Simulation summary

Crystal	Space group	Case	measured	Functional	Remark	Result
Cs2MnS2	Ibam	-	a = 7.589, b = 13.781, c = 6.414 Å (diffraction, on the paper's own axes)	DFT-r2SCAN	not the ground state	mass per unit volume 3.826 g/cm^3; mean distance to the closest neighbouring atom 2.896 Å; unit-cell edge length a 7.364 Å; lattice parameter b 13.94 Å; c lattice constant 6.511 Å; average Cs-site bond length (10 nearest neighbors) 3.715 Å
cubic RbW<sub>2</sub>O<sub>6</sub>	Fd-3m	biaxially strained by +0.8% in the (001) plane	-	DFT (LDA)	-	mass per unit volume 6.730 g/cm^3; mean distance to the closest neighbouring atom 2.061 Å; minimum first-shell distance around O 1.917 Å; longest O–X distance (X = first-shell neighbor) 1.927 Å; relative change in the (001) interplanar spacing -0.597 %
orthorhombic CdCaF<sub>4</sub>	Cmmm	-	-	DFT-PBEsol	-	mass per unit volume 4.094 g/cm^3; mean distance to the closest neighbouring atom 2.226 Å; unit-cell edge length a 7.207 Å; lattice parameter b 7.284 Å; c lattice constant 3.531 Å; average Ca-site bond length (6 nearest neighbors) 2.250 Å
cubic ScB<sub>3</sub>N<sub>4</sub>	P-43m	-	-	DFT-PBEsol	-	mass per unit volume 3.584 g/cm^3; mean distance to the closest neighbouring atom 1.688 Å; unit-cell edge length a 3.954 Å; average Sc-site bond length (4 nearest neighbors) 1.920 Å
PbSnO3	P4mm	-	PbSnO3 (phase not stated): density 8.1 g/cm³	DFT-PBEsol	-	mass per unit volume 9.034 g/cm^3; mean distance to the closest neighbouring atom 2.137 Å; unit-cell edge length a 4.078 Å; c lattice constant 4.134 Å; average Sn-site bond length (5 nearest neighbors) 2.045 Å
monoclinic In<sub>3</sub>AlP<sub>2</sub>As<sub>2</sub>	Cm	-	-	DFT-PBE	-	mass per unit volume 4.601 g/cm^3; mean distance to the closest neighbouring atom 2.516 Å; unit-cell edge length a 13.94 Å; lattice parameter b 4.201 Å; c lattice constant 7.304 Å; ∠(a, c) of the conventional cell 100.1 degrees
rhombohedral PbTiCl<sub>6</sub>	R3	-	-	PBE+D3(BJ)	-	mass per unit volume 3.546 g/cm^3; mean distance to the closest neighbouring atom 2.415 Å; unit-cell edge length a 6.791 Å; c lattice constant 16.46 Å; average distance from the Cl site to its first coordination shell 2.357 Å
rhombohedral HfTaC<sub>2</sub>	R-3m	-	Ta0.5Hf0.5C (alloy, rock salt, Fm-3m): density 13.6 g/cm³ (X-ray diffraction)	DFT-PBEsol	-	mass per unit volume 13.75 g/cm^3; mean distance to the closest neighbouring atom 2.248 Å; unit-cell edge length a 3.195 Å; c lattice constant 15.71 Å; average Ta-site bond length (6 nearest neighbors) 2.233 Å
NiAs-type ScTe	-	-	density 5.65 g/cm³ (hexagonal, 298 K), a = 4.12, c = 6.748 Å (NiAs type)	DFT-PBE	-	mass per unit volume 5.564 g/cm^3; mean distance to the closest neighbouring atom 2.954 Å; unit-cell edge length a 4.122 Å; c lattice constant 6.998 Å; average Sc-site bond length (6 nearest neighbors) 2.954 Å
Pb2SbTaO6	Amm2	-	-	DFT-PBE	-	mass per unit volume 7.191 g/cm^3; mean distance to the closest neighbouring atom 2.012 Å; unit-cell edge length a 8.027 Å; lattice parameter b 6.214 Å; c lattice constant 7.529 Å; average Sb-site bond length (6 nearest neighbors) 2.430 Å
WMoP2Br2	P-6m2	-	-	PBE+D3(BJ)	-	mass per unit volume 7.879 g/cm^3; mean distance to the closest neighbouring atom 2.541 Å; unit-cell edge length a 3.155 Å; c lattice constant 12.26 Å; average Br-site bond length (3 nearest neighbors) 2.646 Å
hexagonal LiVNI	P-6m2	-	-	PBE+D3(BJ)	doubtful	mass per unit volume 5.984 g/cm^3; mean distance to the closest neighbouring atom 2.267 Å; unit-cell edge length a 3.154 Å; c lattice constant 12.80 Å; average I-site bond length (3 nearest neighbors) 2.661 Å